Calculated properties

Q: What does r2SCAN give for tetragonal In1 Zn2 Zr1 (space group No. 123)?
A: The magnetic moment is 0.00 μB/atom.

Q: What does r2SCAN give for a dilute Be solute in TaN (space group P-62m)?
A: The heat of solution of Be on N's site is 3.23 eV, the heat of solution of Be on N's site at saturation is 3.70 eV and the change of volume by one atom of Be on N's site is 5.4 Å³.

Q: What does r2SCAN give for monoclinic In2 Sc3 Te6 (space group No. 12)?
A: The elongation of the equilibrium shape is 1.04, the flatness of the equilibrium shape is 2.608, the share of the equilibrium shape on its main form of face is 52 %, the mean surface energy of the equilibrium shape is 0.22 J/m², the formation energy of a 5 nm particle is -1.002 eV per atom and the sphericity of the equilibrium shape is 0.76.

Q: What does r2SCAN give for orthorhombic Mg1 O5 Pb2 (space group No. 63)?
A: The magnetic moment is 0.00 μB/atom.

Task: estimate the r²SCAN+rVV10 result for triclinic Ag16 Hg7 Se32 Sn8 V1 (space group No. 1) (remark: the magnetic order is undecided).
Answer: largest atomic moment 2.27 μB, magnetisation 0.02 T and lead of parallel spins over the best other order 0.0 meV per magnetic atom

Q: What does r2SCAN give for rutile-type RuO2?
A: The largest atomic moment is 0.75 μB, the magnetisation is 0.00 T, the size of the spin polarisation at Fermi level is 0.00 % and the lead of parallel spins over the best other order is -30.5 meV per magnetic atom.

Q: What does PBEsol give for an isolated Mn impurity in orthorhombic B1 Hf3 N2 (space group No. 71)?
A: The heat of solution of Mn on Hf's site is 3.23 eV, the heat of solution of Mn on Hf's site at saturation is 3.45 eV and the change of volume by one atom of Mn on Hf's site is -3.3 Å³.

Q: What does TDDFT on the F centre (PBE0, in an embedded cluster) give for K2NiF4-type Rb2MgF4 (space group I4/mmm)?
A: The mean energy of the F centre's absorption band by TDDFT is 3.45 eV, the photon energy of the lowest part of the F centre's band by TDDFT is 3.39 eV and the splitting of the F centre's band by TDDFT is 0.17 eV.

Task: estimate the r²SCANh result for ZnO2 (space group Pa-3).
Answer: magnetic moment 0.00 μB/atom

Q: What does r²SCAN+U+rVV10 give for the (10-10) surface of Rb3Mo2Cl9 (space group P63/mmc)?
A: The ionization potential is 6.17 eV.

Q: What does r2SCAN give for V4P3 (space group Cmcm)?
A: The largest atomic moment is 0.86 μB, the magnetisation is 0.00 T, the size of the spin polarisation at Fermi level is 0.00 % and the lead of parallel spins over the best other order is -16 meV per magnetic atom.

Q: What does r2SCAN give for tetragonal Ge1 La1 Ni2 Sb1 (100) (space group No. 129) (no spin)?
A: The surface energy is 1.18 J/m2.

Task: estimate the HSE06 result for antiperovskite Mg3SbN.
Answer: complexity factor of the holes in HSE06 2.1, hole mass in HSE06, in the lightest direction 0.34 mₑ, hole mass in HSE06, in the heaviest direction 0.34 mₑ, least vertical distance from the holes' band to the next, near its edge, in HSE06 0.00 eV, assured complexity factor of the holes in HSE06 2.1 and assured density-of-states mass of the holes in HSE06 0.56 mₑ

Q: What does r2SCAN give for orthorhombic Al1 Er2 (102) (space group No. 62)?
A: The surface energy is 1.35 J/m2.

Task: estimate the DD-r²SCANH result for orthorhombic Ba1 Te4 Tm2 (space group No. 62) (remark: 4f levels left out).
Answer: excess of the least direct gap over the band gap by DD-r2SCANH 0.00 eV

Q: What does r2SCAN give for ThCr2Si2-type ScCo2Si2 (001) (another cut, no spin)?
A: The surface energy is 1.95 J/m2.

Task: estimate the r2SCAN result for the (001) surface of SrCa7Sc16Se32 (space group C2/m) (remark: may be polar).
Answer: surface energy 0.59 J/m2

Q: What does r2SCAN give for orthorhombic Al6 Cu6 Zn1 (space group No. 71)?
A: The calculated band gap is 0.00 eV.

Task: estimate the HSE06 result for pyrochlore Y2Ti2O7 (space group No. 227).
Answer: calculated band gap 4.50 eV

Q: What does r2SCAN give for a dilute S solute in Sc2Hf3N4 (space group P-3m1)?
A: The heat of solution of S on N's site is -2.13 eV, the heat of solution of S on N's site at saturation is 1.44 eV and the change of volume by one atom of S on N's site is 10.1 Å³.

Task: estimate the r2SCAN result for rhombohedral O1 Zr4 (01-15) (space group No. 148).
Answer: work function 3.30 eV

Task: estimate the r²SCAN+rVV10 result for orthorhombic La5 Ru1 Sn2 (space group No. 55).
Answer: bulk modulus 52 GPa

Q: What does r²SCAN+rVV10 give for hexagonal Ag1 Pr5 Sn3 (space group No. 193)?
A: The density is 7.19 g/cm³, the energy above competing phases is 5 meV/atom and the states at Fermi level is 0.49 per eV per atom.

Task: estimate the r²SCAN+rVV10 result for monoclinic As3 Sb4 Te1 (space group No. 6).
Answer: density 6.40 g/cm³, energy above competing phases 70 meV/atom, cohesive energy 2.81 eV/atom and states at Fermi level 0.42 per eV per atom

Q: What does r2SCAN give for tetragonal PbTeO3?
A: The electronic permittivity by r2SCAN is 5.13.

Q: What does r²SCAN+rVV10 give for hexagonal Bi2 Fe1 Ho6 (space group No. 189) (remark: 4f moments left out; the magnetic order is undecided)?
A: The magnetic moment is 0.05 μB/atom.

Q: What does r²SCAN+rVV10 give for Ag13Ga5 (space group Pm)?
A: The shear modulus is 36 GPa and the Young's modulus is 97 GPa.

Experimentally, Cu3SbSe3 (Pnma) has an optical gap of 0.95 eV (roughly, from a Tauc plot for an indirect gap, at room temperature, by optical absorption, on a powder).
Q: What does HSE06 give for Cu3SbSe3 (space group Pnma)?
A: The calculated band gap is 1.32 eV.

Task: estimate the r2SCAN result for monoclinic B16 In1 W15 (113) (space group No. 5).
Answer: surface energy 2.09 J/m2

Task: estimate the r2SCAN result for trigonal Ca24 O36 Re1 Ru5 (space group No. 147).
Answer: magnetic moment 0.05 μB/atom

Task: estimate the r2SCAN result for orthorhombic Ca1 In1 N1 Sr1 (150) (space group No. 63).
Answer: surface energy 0.59 J/m2

Experimentally, AlSb (F-43m) has a formation enthalpy of -50.4 kJ/mol, or -0.2612 eV/atom (298 K, tabulated standard enthalpy).
Q: What does HSEsol give for AlSb (space group F-43m)?
A: The formation energy is -0.26 eV/atom.